crystal & symmetry & theory & bulk modulus [GPa] & experiment \\
\hline
ZrNbMoIr & F4̄3m & HSE06 & 230 & - \\
CaNi₂P₂ & I4/mmm & PBEsol & 131 & - \\
Sc₅AlN₆ & P2/m & r²SCAN & 218 & - \\
NbCd2 & P6/mmm & HSE06 & 113 & - \\
AlGaPSb & Cc & PBEsol & 67 & - \\
ordered YP₀.₂₅Sb₀.₇₅ & Cmmm & r²SCAN & 69 & - \\
AlIn₃P₃As & Pm & PET-OMAD-S (machine-learned potential) & 66 & - \\
MgTa₂O₆ & C2/m & MACE-MPA-0 (machine-learned potential) & 107 & MgTa2O6 (P42/mnm): bulk modulus 205.8 GPa (powder, high-pressure synchrotron X-ray diffraction) \\
Ta₅Mo & P4/mmm & PBEsol & 217 & - \\
HfAu₂Zn & P4/mmm & PBEsol & 147 & - \\
CaLaPd₂Sb₂ & P3̄m1 & PET-OMat-S (machine-learned potential) & 63 & - \\
Fe6Al3VSi2 & Cmmm & PBEsol & 230 & - \\
Ag₃CuAl₂ & P3m1 & PBEsol & 111 & - \\
MoCo₂Au₂ & P3̄m1 & PBEsol & 180 & - \\
Ba₂Zn₂O₂SeTe & P3m1 & SevenNet-0 (machine-learned potential) & 48 & - \\
Ga2AsSb & Pmm2 & PBEsol & 59 & - \\